YZr2B6 in P6/mmm by DFT-PBEsol -> lowest optical phonon frequency at Γ (imaginary shown as negative) 224.6 cm-1, basal-plane resistivity due to electron-phonon scattering at 300 K 6.727 uOhm cm, phonon-induced electrical resistivity in the c direction at 300 K 8.649 uOhm cm, λ 0.204, average distance an electron travels between collisions at 300 K 21.82 nm
NbZr$_{2}$C in Cmcm, +3% biaxial strain parallel to (010) by HSEsol -> computed energy gap 0.00 eV
Al$_{3}$NPAs in P3m1, uniaxially strained by -1% along [1$\bar{1}$00] by optB88-vdW -> computed energy gap 0.00 eV
WC-type ruthenium monoboride, (10$\bar{1}$0) biaxial strain, ε$_{∥}$ = +2%, ε$_{⊥}$ = 0 by DFT-PBEsol -> electronic density of states near the Fermi level (within about 0.2 eV) 0.280 states/eV per atom, mean Fermi velocity ⟨v$_{F}$⟩ 6.474 10⁵ m/s, E$_{strain}$ 19.77 meV atom⁻¹, ⟨σ$_{∥}$⟩ (tension positive) 15.17 GPa
Zr3NbSi2C2 in P3m1 by DFT-PBEsol -> volume 15.2 Å³/atom
W$_{3}$MoS$_{5}$Se$_{3}$ in P3m1 by HISS -> computed energy gap 1.11 eV
Ti$_{2}$N$_{2}$O in I4/mmm, lattice parameters set to Zr$_{2}$N$_{2}$O values by rSCAN -> computed energy gap 1.03 eV
ZnWO4 in P2/c, +2.4% uniaxial strain along [001] by DFT (r2SCAN) -> unit-cell parameter a 4.639 Å, lattice constant b 5.675 Å, c-axis length 5.030 Å, mass density 7.855 g/cm^3, average distance from each atom to its closest neighbor 1.872 Å, shortest W–neighbor distance in the first coordination shell 1.789 Å [measured: ZnWO4 (P2/c): a = 4.689 Å (single crystal, 293 K, single-crystal X-ray diffraction, on the paper's own axes); unstrained ZnWO4 (wolframite, P2/c): density 7.872 g/cm³ (298 K, X-ray diffraction)]
TaNb$_{2}$W$_{3}$ in Amm2 by DFT-PBEsol -> ΔH$_{f}$ -0.08 eV/atom
Zr$_{3}$Ti$_{5}$N$_{4}$ in Imm2 by DFT (LDA) (remark: doubtful: it includes the strain energy of another functional's geometry) -> ΔH$_{f}$ -1.55 eV/atom
NOClF$_{4}$ in I4cm by HSE06+D3 -> computed energy gap 3.65 eV
Cu$_{2}$MnZrS$_{4}$ in Fmm2 by BEEF-vdW -> net magnetization 0.00 μ_B/atom
Sn$_{3}$PbSi$_{2}$ in Imm2 by DFT-PBEsol -> compression modulus 49 GPa
RhPdCuAl in F$\bar{4}$3m, P = 3 GPa by WC -> electronic density of states near the Fermi level (within about 0.2 eV) 0.274 states/eV per atom, mean Fermi velocity ⟨v$_{F}$⟩ 6.358 10⁵ m/s
Cd2OTe in Pnma by DFT-PBEsol -> computed energy gap 0.00 eV
GaB$_{2}$As$_{3}$ in Imm2 by DFT (r2SCAN) -> volume 16.3 Å³/atom
Sc4HfNbCo6 in I4/mmm by PBEsol+DMFT -> largest paramagnetic-state d-shell local moment at long times 0.424 Bohr magnetons, highest instantaneous on-site magnetic moment of the d electrons 1.755 Bohr magnetons, ratio of the quasiparticle effective mass to the band mass 1.687
TaVCr4Ga2 in I4/mmm by DFT (r2SCAN) (remark: doubtful) -> volume 14.1 Å³/atom
FeNi$_{4}$ in Immm, (100) biaxial strain, ε$_{∥}$ = +3%, ε$_{⊥}$ = 0 by DFT (r2SCAN) -> electronic density of states near the Fermi level (within about 0.2 eV) 0.936 states/eV per atom, electron spin polarization in an energy window around E$_{F}$ -68.84 %, highest spin magnetic moment among all atomic sites 3.124 Bohr magnetons, E$_{strain}$ 27.80 meV atom⁻¹, ⟨σ$_{∥}$⟩ (tension positive) 12.76 GPa
InAlSe2 in P-1 by hybrid DFT (HSE06) -> harmonic mean of the directional hole effective masses 0.380 m_e
VSnO$_{4}$ in Cmmm by PBE0 -> net magnetization 0.17 μ_B/atom
Sr3SSe2 in P-3m1, at 0.5 GPa by r2SCAN+D3(BJ) -> lowest optical phonon frequency at Γ (imaginary shown as negative) 83.96 cm-1, ε$_{∞}$ (isotropic average) 4.613, directionally averaged long-wavelength refractive index 2.148, refractive index difference n$_{e}$ − n$_{o}$ -0.003
LiAgB$_{2}$O$_{4}$ in I$\bar{4}$ by MACE-MPA-0 (machine-learned potential) -> ΔH$_{f}$ -1.93 eV/atom
Cu2CdZrS2Se2 in Fmm2 by DFT-PBEsol (remark: without LO-TO splitting) -> highest phonon wavenumber at q = 0 (without LO–TO splitting) 358 cm-1